DFT results

Formula  Symmetry  Case  Method  Remark  Result  observed
VAu  P4/nmm  pressure: 4 GPa  DFT (PBEsol)  -  net moment 0.18 μB per atom  -
Ca₃BeN₂O  P4/mmm  -  BLYP  -  hole mass (harmonic mean over directions) 0.774 m_e  -
Mg₃Zn₃S₂Te₄  P1  -  r2SCAN+rVV10  -  volume 27.1 Å³ per atom  -
WZr₃C₄  Amm2  -  DFT (PBEsol)  -  lowest optical phonon at the zone centre (negative if imaginary) 89.21 cm⁻¹  -
SrAs2Se2S2  P1  -  r2SCAN+D3(BJ)-ATM  doubtful  hole mass (harmonic mean over directions) 1.320 m_e  -
MnIr₂  Cmmm  +1.2% [010] uniaxial strain  DFT (r2SCAN)  -  density of states within about 0.2 eV of the Fermi level 0.936 states/eV per atom; spin polarisation near the Fermi level 54.77 %; largest spin moment on one atom 3.479 μB; energy relative to the unstrained cell 1.899 meV/atom  -
BaCd₂F₆  Immm  -  r2SCAN+rVV10  -  mean electron mass 0.47 electron masses  -
scheelite-type YVO₄  -  -  rSCAN  doubtful: it includes the strain energy of another functional's geometry  energy of formation -3.27 eV per atom  -
PGaO₂S  P4mm  -  r2SCAN+rVV10  -  volume 13.5 Å³ per atom  -
BaSrCd₄In₂Ga₂  Amm2  -  hybrid DFT (HSE06)  -  elastic Debye temperature 216.0 K  -
PdInO2  R-3m  -  SevenNet-0 (machine-learned potential)  -  elastic constant C44 11.53 GPa; Poisson's ratio (Hill average) 0.414; longitudinal speed of sound in a polycrystal 4.761 km/s; transverse speed of sound in a polycrystal 1.825 km/s; elastic Debye temperature 249.7 K  -
ilmenite MgTiO₃  -  +1% equibiaxial strain in (112̄0)  DFT (LDA)  -  energy relative to the unstrained cell 1.936 meV/atom; mean in-plane stress, positive in tension 3.084 GPa  -
CaZnAsF  P4/nmm  -  DFT (r2SCAN)  -  mean electron mass 0.24 electron masses  -
MnAlSn  Pnma  -0.8% equibiaxial strain in (001)  PET-OMat-S (machine-learned potential)  -  lowest optical phonon at the zone centre (negative if imaginary) 85.40 cm⁻¹  -
CoCuAu₈  Cmmm  -  hybrid DFT (HSE06)  not the ground state; doubtful  volume 16.6 Å³ per atom  -
2H-SnS2  P-3m1  +1.6% biaxial strain in the (10-10) plane, other dimensions held  r2SCAN+rVV10  -  energy relative to the unstrained cell 3.067 meV/atom; mean in-plane stress, positive in tension 1.390 GPa  -
Ni₅Al₃  Cmmm  +3% equibiaxial strain in (010), other strain components zero  DFT (r2SCAN)  -  mean distance to the nearest neighbour 2.475 Å; shortest distance from Ni to its first shell of neighbours 2.436 Å; longest distance from Ni to its first shell of neighbours 3.004 Å  -
NiSbAs  P2₁/c  -  DFT (PBEsol)  -  volume 18.2 Å³ per atom  -
BaY2O4  Fd-3m  -  SevenNet-l3i5 (machine-learned potential)  -  lowest optical phonon at the zone centre (negative if imaginary) 103.0 cm⁻¹  -
CoS  F4̄3m  -  v2-sregTM  -  density of states within about 0.4 eV of the Fermi level 1.063 states/eV per atom  -
CdSiN₂  I4̄2d  -  DFT (r2SCAN)  -  volume 11.8 Å³ per atom  -
HfW  P21/m  on the lattice of TiW  TM  -  density of states within about 0.2 eV of the Fermi level 0.886 states/eV per atom; mean Fermi velocity 4.494 10⁵ m/s  -
MoIr2Ga  P4/mmm  -  DFT (PBEsol)  -  resistivity times mean free path, ρλ (mean over directions) 10.23 10⁻¹⁶ Ω m²; resistivity times mean free path, ρλ (in the basal plane) 10.19 10⁻¹⁶ Ω m²; resistivity times mean free path, ρλ (along c) 10.32 10⁻¹⁶ Ω m²; Poisson's ratio (Hill average) 0.297; longitudinal speed of sound in a polycrystal 5.357 km/s; transverse speed of sound in a polycrystal 2.877 km/s  -
KO  P42/mnm  -  hybrid DFT (HSE06)  -  calculated smallest direct gap 3.192 eV; median energy of the optical transitions 12.60 eV  -
Ti₂Sn  P6₃/mmc  -  DFT (PBEsol)  doubtful: the average over energy may be far from the value at the Fermi level itself, and can even change the other way  density of states within about 0.2 eV of the Fermi level 0.604 states/eV per atom  -
Sc3InS  Pm-3m  -  MS-PBEl  -  calculated band gap 0.00 eV  -
WSeS  P3̄m1  4/4 superlattice  HSE06+D3(BJ)  -  calculated band gap 1.15 eV  WSeS (P3m1): optical gap = 1.89 eV (film, 1 layer, 4 K, reflectance contrast and photoluminescence)
MgMnAl  Pmmm  -  optB86b-vdW  -  density of states within about 0.4 eV of the Fermi level 0.810 states/eV per atom; spin polarisation near the Fermi level -51.74 %; largest spin moment on one atom 2.399 μB  -
Pd₉AlIn₂  Immm  +0.8% equibiaxial strain in (001)  TM  -  density of states within about 0.4 eV of the Fermi level 0.550 states/eV per atom  -
RhAlI6  C2  -  r2SCAN+D3(BJ)  -  calculated smallest direct gap 1.533 eV  -
Nb2Pd  P4/nmm  on the lattice of V2Pd  DFT (PBEsol)  -  density of states within about 0.2 eV of the Fermi level 0.705 states/eV per atom; Drude plasma energy (mean over directions) 6.020 eV; Drude plasma energy (in the basal plane) 6.295 eV; Drude plasma energy (along c) 5.428 eV; resistivity times mean free path, ρλ (mean over directions) 7.526 10⁻¹⁶ Ω m²; resistivity times mean free path, ρλ (in the basal plane) 6.769 10⁻¹⁶ Ω m²  -
NaLaTe₂  R3m  -  WC  -  mean electron mass 0.59 electron masses  -